According to PET-OMAD-S (machine-learned potential), B2AsN (space group P-4m2) has a wavenumber of the lowest-lying optical phonon at the Brillouin zone centre (negative if imaginary) of 297.8 cm^-1.

At the PET-OMAD-S (machine-learned potential) level, CdZn4S5 (space group R3m) shows a V/N of 20 Å3/atom.

According to MACE-MPA-0 (machine-learned potential), BaSrHfTiO6 (space group Pmmm) has an E_f of -3.4 eV per atom.

At the PBE level, TiSiO4 (titanium orthosilicate) (space group R-3m) shows an E_f of -2.9 eV per atom.

According to MS2, InGaBSb3 (space group Cm) (ε_[010] = +2%, uniaxial) has a DOS near EF (about ±0.4 eV) of 0.092 states/eV per atom.

At the PET-OMat-S (machine-learned potential) level, ZrN2 (space group Fm-3m) (at 6 GPa) shows a V/N of 12 Å3/atom.

According to MEAM (force field), Mn2Fe3 (space group Fmmm) (ε_[010] = +2.4%, uniaxial) has an elastic strain energy of 3.976 meV atom⁻¹ and a uniaxial tensile stress (negative in compression) of 4.447 GPa.

According to PBE, YScN2 (space group Cm) (remark: doubtful: so small a gap may close between the k-points) has a theoretical bandgap energy of 0.1 eV.

According to HSE06, CdSn4S2Te3 (space group I4mm) (at 1 GPa) has a theoretical bandgap energy of 0.0 eV.

According to r²SCAN+rVV10, LiAuSb (space group P4/nmm) has a V/N of 22 Å3/atom.

At the LDA level, GeBiGaS4 (space group I-4m2) shows a V/N of 21 Å3/atom.

According to vdW-DF-C09, MoV3O8 (space group C2/m) has a DOS near EF (about ±0.4 eV) of 0.596 states/eV per atom, a DOS spin polarization near EF of 54.73 % and a highest spin magnetic moment among all atomic sites of 1.300 μB.

According to rev-vdW-DF2, AlB3N4 (space group Imm2) has a V/N of 10 Å3/atom.

According to PBE, rhombohedral LaAlO3 (space group R-3c) (+1.6% biaxial strain in the (0001) plane) has a V/N of 11 Å3/atom. In experiments on unstrained LaAlO3 (R-3c), the volume is 11.05 Å³/atom (diffraction).

According to PBEsol, Mn2FeTe3 (space group R-3c) (under 8 GPa pressure) (remark: doubtful) has a unit-cell edge length a of 6.755 Å, a c of 14.93 Å, an average nearest-neighbor distance ⟨dNN⟩ of 2.528 Å, a smallest first-neighbour distance of tellurium of 2.570 Å and a distance from tellurium to the furthest atom in its first coordination sphere of 2.576 Å.

According to PBEsol, LiAgSe (space group P21) (+0.5% (001) biaxial strain) has a V/N of 18 Å3/atom.